## triclinic Ba4Ge2Te5Se3 (P1)
HSE results
calculated band gap: 1.52 eV

## hexagonal Pd2BiTe2 (P6_3/mmc)
r2SCAN+rVV10 results
density: 9.44 g/cm³
energy above competing phases: 30 meV/atom
cohesive energy: 3.63 eV/atom
states at Fermi level: 0.48 per eV per atom

## Ti4InN (C2/m)
r²SCAN results
net moment: 0.00 μB per atom

## BaSrZnWO6 (I-4)
r²SCAN results
calculated band gap: 3.42 eV
expt.: BaSrZnWO6 (Fm-3m): band gap 3.5 eV (powder, 295 K, diffuse reflectance)

## tetragonal W8Ba7TlO32 (I-4)
B3LYP results
density: 6.31 g/cm³
energy above competing phases: 22 meV/atom

## monoclinic Cd3Au2K (C2/m), neutral potassium-site vacancy, μ_K at the K-rich limit
r²SCAN results
defect formation energy: 1.71 eV

## orthorhombic ZnMn2N (Cmcm), (110) slab, slab: large
r²SCAN results
adsorption energy of H by r2SCAN: -0.28 eV
adsorption energy of N by r2SCAN: 0.31 eV
adsorption energy of H less that of N by r2SCAN: -0.60 eV

## rhombohedral ThBa4O6 (R-3c)
r²SCAN results
net moment: 0.00 μB per atom